Within GGA-PBEsol, MnFe4Pt15 (space group P4/mmm) is found to have an energy of formation of -0.21 eV per atom.
Within vdW-DF3-opt2, cubic HfAuCuIn (space group F-43m) (on the lattice of HfPdCuIn) is found to have a density of states within about 0.2 eV of the Fermi level of 0.327 states/eV per atom.
Within vdW-DF2, monoclinic VZnCd2Ga3 (space group C2/m) is found to have a density of states within about 0.2 eV of the Fermi level of 0.351 states/eV per atom.
cubic HfPd7 (space group Fm-3m) (at 6 GPa) was studied in revTPSS, where its density of states within about 0.2 eV of the Fermi level equals 0.876 states/eV per atom.
tetragonal BaSrMnZn2As2O2 (space group I4mm) was studied in MACE-MPA-0 (machine-learned potential), where its shear modulus (Hill average) equals 35.19 GPa, its Young's modulus (Hill average) equals 89.71 GPa, its elastic constant C11 equals 116.5 GPa, its elastic constant C12 equals 51.23 GPa, its elastic constant C13 equals 37.67 GPa and its elastic constant C33 equals 112.0 GPa.
trigonal KTlZn2P2 (space group P-3m1) was studied in SCAN, where its mean electron mass equals 0.35 electron masses.
Within PBEsol+SOC, tetragonal PbAgTeF (space group P4/nmm) (remark: doubtful) is found to have a hole mass (harmonic mean over directions) of 0.748 m_e.
Within HSE06+D3, C4Cl3CoO4Si (space group R3) (at 4.5 GPa) is found to have a computed band gap of 5.25 eV.
rhombohedral Fe7Cr6 (space group R-3m) (+2% biaxial strain in the (0001) plane, other dimensions held) was studied in r²SCAN (remark: doubtful), where its computed band gap equals 0.00 eV.
monoclinic BaSr2Co3O6 (space group C2) was studied in r²SCAN, where its net moment equals 0.75 μB per atom.
tetragonal CaAuMg3 (space group I4mm) was studied in r²SCAN, where its density equals 4.164 g/cm³, its mean distance to the nearest neighbour equals 2.826 Å, its lattice constant a equals 4.322 Å, its lattice constant c equals 13.24 Å and its mean distance from the Mg site to its first shell of neighbours equals 2.997 Å.
orthorhombic MoCo3NiSi7 (space group Pmm2) was studied in GGA-PBEsol, where its volume equals 13.0 Å³ per atom.
Within GGA-PBEsol, ErP (space group P63/mmc) (remark: doubtful) is found to have a largest spin moment on one atom of 2.700 μB. As measured, ErP (Fm-3m) has an ordered moment of 5.7 μB (powder, for Er, neutron diffraction).
orthorhombic ZrTi2MoZn2 (space group Cmmm) (+3% uniaxial strain along [001]) was studied in r²SCAN+SOC, where its density of states within about 0.2 eV of the Fermi level equals 0.872 states/eV per atom, its energy relative to the unstrained cell equals 4.215 meV/atom and its uniaxial stress, positive in tension equals 2.442 GPa.
Within r²SCAN+D3(BJ), rhombohedral AuCuCl6 (space group R-3) (remark: doubtful: it includes the strain energy of another functional's geometry) is found to have an energy of formation of -0.39 eV per atom.
Within BEEF-vdW, monoclinic Ni7Cu3 (space group C2/m) is found to have an energy of formation of 0.03 eV per atom.
tetragonal Ca2Ag (space group I4/mcm) was studied in HSE, where its computed band gap equals 0.00 eV.
monoclinic AuBiTe (space group C2/c) (+1.6% biaxial strain in the (001) plane) was studied in GGA-PBEsol (remark: doubtful: it relaxed to a cell whose proportions differ from the given one's by over 8%), where its volume equals 27.7 Å³ per atom.
C14 Laves phase TaCo2 (+1.5% uniaxial strain along [11-20]) was studied in r²SCAN, where its volume equals 12.4 Å³ per atom. When unstrained TaCo2 (Fd-3m) is measured, the volume is 12.59 Å³/atom (diffraction).
orthorhombic Ta3Nb3Pt2 (space group Pmm2) was studied in HSE, where its elastic Debye temperature equals 345.4 K.
hP12-WB2 (space group P63/mmc) was studied in HSE, where its bulk modulus equals 348 GPa. When WB2 (P63/mmc) is measured, the bulk modulus is 349 GPa (powder, ultrasonic).
Within r²SCAN, Ca2PdIrIn (space group Pmmn) (Pmmn order with 100% unlike pairs) is found to have a lattice constant a of 4.359 Å, a lattice constant b of 5.900 Å, a lattice constant c of 17.47 Å, a density of 7.297 g/cm³ and a mean distance to the nearest neighbour of 2.819 Å.
Within r²SCAN, orthorhombic Ba3SiBr2 (space group Immm) is found to have a volume of 39.4 Å³ per atom.
Y2InGaAl3As7 (space group Cm) was studied in GGA-PBEsol, where its energy of formation equals -0.46 eV per atom.
Within GGA-PBEsol, SnSeO (space group P31) (+1% biaxial strain in the (0001) plane) is found to have a volume of 24.8 Å³ per atom.
monoclinic NaAuTe2 (space group C2/m) (+2% biaxial strain in the (001) plane) was studied in GGA-PBEsol, where its volume equals 31.9 Å³ per atom.
Within r²SCAN, tetragonal Ba2IrRhAs2F2 (space group P-4m2) is found to have a computed band gap of 0.00 eV.
Within r²SCAN, hexagonal VZnGa (space group P63/mmc) (at 6 GPa) (remark: doubtful) is found to have an orbital moment of the most magnetic element of -0.021 μB.
Within rev-vdW-DF2, orthorhombic NTe (space group Cmcm) (remark: doubtful: two programs disagree under rev-vdW-DF2) is found to have an energy of formation of 0.81 eV per atom.
Within HSE, monoclinic MnNb4 (space group C2/m) is found to have a volume of 16.4 Å³ per atom.
tetragonal C4H12Br2CuN20 (space group P4nc) was studied in HSE06+D3(BJ), where its net moment equals 0.03 μB per atom.
Within r²SCAN-L, hexagonal AuBi (space group P63/mmc) is found to have a density of states within about 0.2 eV of the Fermi level of 0.418 states/eV per atom.